First-principles data

With PET-OMat-S (machine-learned potential), we obtain for GeScGaSe₄ (I4̄m2) a V/N of 23.3 Å3/atom. Calculations on ScFe₆Ge₆ (P6/mmm) (without spin polarization) with r²SCAN yield a V/N of 12.9 Å3/atom. In the lab, ScFe6Ge6 (P6/mmm) shows a volume of 13.66 Å³/atom (diffraction). Calculations on ScMnCo (Amm2) (+2% (100) biaxial strain) with MACE-MPA-0 (machine-learned potential) yield a V/N of 14.3 Å3/atom. Calculations on Na₂PtO₂ (Immm) with GGA-PBE yield a V/N of 14.1 Å3/atom. In the lab, it shows a volume of 13.71 Å³/atom (diffraction). Calculations on Sr₂MgReS₆ (Fm3̄m) with r²SCAN yield a V/N of 22.1 Å3/atom. With rigid-ion Morse (force field), we obtain for ZnAl₂O₄ spinel (+2.4% (001) biaxial strain) a V/N of 9.5 Å3/atom. As measured, unstrained ZnAl2O4 (Fd-3m) has a volume of 9.44 Å³/atom (diffraction). Calculations on CaPbZr2O6 (P4/mmm) with PET-OMat-S (machine-learned potential) yield a V/N of 14.4 Å3/atom. With SevenNet-l3i5 (machine-learned potential), we obtain for RbLaTa₂O₇ (P4/mmm) a V/N of 15.8 Å3/atom. Calculations on B4N3P (Imm2) with GFN1-xTB (tight binding) yield a V/N of 10.2 Å3/atom. Calculations on 2H-CuAlO2 (P63/mmc) (-3.6% biaxial strain in the (0001) plane) with rigid-ion Morse (force field) yield a V/N of 9.2 Å3/atom. Experiment gives unstrained CuAlO2 (P63/mmc) a volume of 9.99 Å³/atom (diffraction). With GFN1-xTB (tight binding), we obtain for Mo₂Si₅C₇ (R3m) (at 4 gigapascals) a V/N of 11.8 Å3/atom. With LDA, we obtain for ordered AlP₀.₅As₀.₅ (R3m) a V/N of 21.1 Å3/atom. Calculations on SrAl₂HfO₆ (R32) with SevenNet-0 (machine-learned potential) yield a V/N of 10.4 Å3/atom. With PET-OMAD-S+D3(BJ) (machine-learned potential), we obtain for Pb₂ZrSnO₆ (Amm2) a V/N of 13.8 Å3/atom. Calculations on MoRu (P6̄m2) (+1.2% (0001) biaxial strain) with GGA-PBEsol yield a V/N of 14.5 Å3/atom. With PET-OMat-S (machine-learned potential), we obtain for GaAl₂BN₄ (I4̄) a V/N of 9.6 Å3/atom. Calculations on VRuSi (F4̄3m) with PET-OMat-S (machine-learned potential) yield a V/N of 15.5 Å3/atom. With GGA-PBEsol, we obtain for AlTaO₄ (P2/c) a V/N of 10.1 Å3/atom. Experimentally, AlTaO4 (C2/m) has a volume of 11.73 Å³/atom (diffraction). Calculations on hcp Tl with revPBE yield a V/N of 33.8 Å3/atom. In the lab, it shows a volume of 28.04 Å³/atom (5 K, diffraction). With PBE+D3(BJ), we obtain for ordered Hf₀.₅Zr₀.₅TaS₄ (P2/m) a V/N of 20.0 Å3/atom. Calculations on heazlewoodite-type Ni₃Se₂ (-1.5% (0001) biaxial strain) with CHGNet 0.3.0 (machine-learned potential) yield a V/N of 15.1 Å3/atom. When unstrained Ni3Se2 (R32) is measured, the volume is 15.21 Å³/atom (diffraction). Calculations on Pt₃Zn₃Sn₂ (Pmm2) (uniaxial strain ε = -1.6% along [100]) with GGA-PBEsol yield a V/N of 17.0 Å3/atom. Calculations on ordered In₀.₂Ga₀.₈P₀.₂As₀.₈ (Cm) with PBEsol+D3 yield a V/N of 23.2 Å3/atom. With r²SCAN, we obtain for HfPtSi (F4̄3m) a V/N of 18.7 Å3/atom. Experimentally, HfPtSi (Pnma) has a volume of 15.91 Å³/atom (diffraction).